First-principles data

crystal, space group, system, method, remark, result, measured
LuGaO3, C2/m, "neutral Ga interstitial, 30-atom cell", PBEsol, -, calculated maximum bandgap in the neighbourhood of the Fermi energy 1.502 eV; calculated gap between the highest occupied and lowest unoccupied levels 0.000 eV, -
orthorhombic BaI2, Pnma, "(010) surface, 8.2 Å film", r2SCAN, -, ionization potential (IP) 6.96 eV, -
Ge3Si, P63mc, "(10-10) surface, 10.2 Å film, hydrogen-capped", PBE+D3(BJ), -, electron affinity χ 3.60 eV, -
Heusler TiFe2Sn, Fm-3m, "(110) surface, 4.2 Å film", PBEsol, doubtful, DOS within ~0.2 eV of EF 1.274 states/eV per atom; spin polarization ratio near the Fermi energy -45.80 %; highest spin moment of any atom 1.401 μB, -
GaBi(100) slab, P4/nmm, 9.3 Å film, PBEsol, -, DOS within ~0.2 eV of EF 0.406 states/eV per atom, -
NaAlGe(100) slab, P4/nmm, 6.2 Å film, PBE, doubtful: it includes the strain energy of another functional's geometry, E_surf 0.59 J m-2, -
rock-salt AgCl, Fm-3m, "neutral O interstitial, 32-atom cell", PBE, -, largest displacement magnitude among host-lattice atoms 0.717 Å, -
ZnGaAlO4, Imma, "In substituting for Zn, 1 in 4", PET-OMat-S (machine-learned potential), -, ΔE_sub 1.97 eV, -
Li3Au2F5, Immm, -, PET-MAD-S 1.6 (machine-learned potential), doubtful: it relaxed to a cell whose proportions differ from the given one's by over 8%, E_f -2.13 eV/atom, -
HfB2, -, "slab model of the (11-20) surface, about 8 Å thick, with Lu for the outermost Hf", WC, -, DOS within ~0.2 eV of EF 0.334 states/eV per atom, -
InAlPSb, R3m, "(11-20) surface, 8.4 Å film", SevenNet-l3i5 (machine-learned potential), -, E_surf 0.31 J m-2, -
InGaSe2, P-6m2, "Hg substituting for In, 1 in 8", PBE+D3(BJ), -, unit-cell edge length a 3.903 Å; c lattice constant 16.13 Å; ⟨d⟩ from the doped site to its 4 NNs 2.700 Å; relative change in volume per atom -1.360 %, -
reidite (ZrSiO4), I41/a, "(001) surface, 10.5 Å film", PBE, -, ionization potential (IP) 7.40 eV, -
Si2CGe(100) slab, Pmn21, 10.1 Å film, PBE, doubtful: it includes the strain energy of another functional's geometry, E_surf 0.90 J m-2, -
GeSb2Se2Te2, R3m, -, HSE06, "doubtful: the step to a band edge, which was taken from another method's bands, may not hold here", calculated bandgap energy 0.32 eV, -
GaTe, -, 2D form, PBE+D3(BJ), -, calculated bandgap energy 1.44 eV, -
MoMn(010) slab, Cmmm, 8.5 Å film, PBEsol, -, DOS within ~0.2 eV of EF 1.116 states/eV per atom; spin polarization ratio near the Fermi energy 24.64 %; highest spin moment of any atom 2.211 μB, -
ThRhGa, P-62m, -, r2SCAN+rVV10, -, DOS within ~0.4 eV of EF 0.607 states/eV per atom, -
Sc2AlN3, C2/m, "(100) surface, 9.2 Å film", r2SCAN, -, ionization potential (IP) 4.21 eV, -
In3GaSe3S, P3m1, "Sb substituting for Se (site 2 of 3), 1 in 12", PBE+D3(BJ), -, unit-cell edge length a 3.931 Å; c lattice constant 16.47 Å; ⟨d⟩ from the doped site to its 3 NNs 2.824 Å; relative change in volume per atom 0.896 %, -
LaLuO3, P3m1, -, LAK, -, calculated bandgap energy 4.78 eV, "LaLuO3 (Pnma): optical gap 5.6 eV (at an unstated temperature, on a single crystal)"
CaHfO2F2, R3m, -, PBE, -, unit-cell edge length a 3.711 Å; c lattice constant 18.85 Å; density 6.393 g/cm^3; avg. NN distance rNN 2.165 Å; average distance from Ca to its 8 nearest neighbors 2.426 Å, -
Mo4Se3Te5, Pm, "substitutional P impurity at the Te site (PTe) (site 2 of 5), 10% P", r2SCAN+D3(BJ), -, DOS within ~0.4 eV of EF 0.311 states/eV per atom, -
zinc-blende AlP(110) slab, F-43m, 3.9 Å film, PBE, -, avg. NN distance rNN 2.300 Å; vertical distance between the film's topmost and bottommost nuclei 2.300 Å; shortest nearest-neighbor distance 2.300 Å, -
MnBi2Se2Te2, P1, "neutral Te self-interstitial (Te_i), 28-atom cell, from the pure elements", PET-OMat-S (machine-learned potential), doubtful: it includes the strain energy of another functional's geometry, formation energy E_f 1.77 eV, -
SnSc2Te4, R-3m, "neutral Sc-on-Sn antisite (ScSn), 28-atom cell, from the pure elements", MACE-MPA-0 (machine-learned potential), doubtful: it includes the strain energy of another functional's geometry, formation energy E_f -1.58 eV, -
Si3Ge2Sn(11-20) slab, P3m1, "6.1 Å film, hydrogen-capped", PBE, -, ionization potential (IP) 4.77 eV, -
moncheite (PtTe2), -, "(10-10) surface, 10.5 Å film", r2SCAN+SOC, -, DOS within ~0.2 eV of EF 0.304 states/eV per atom, -
rutile VO2(100) slab, P42/mnm, 13.7 Å film, PBE, -, E_surf 0.42 J m-2, -
In4TeSe2S, P3m1, "substitutional P impurity at the Se site (PSe) (site 2 of 2), 25% P", PBE+D3(BJ), -, calculated gap between the highest occupied and lowest unoccupied levels 0.000 eV, -
SnCd2Se2Te, P3m1, "substitutional As impurity at the Se site (AsSe) (next to 3 Cd and 3 Sn), 1 in 8", PET-OMat-S (machine-learned potential), -, ΔE_sub 1.03 eV, -
antifluorite K2Se, Fm-3m, -, PBE, -, cell volume per atom 38.8 Å3/atom, volume 37.69 Å³/atom (diffraction)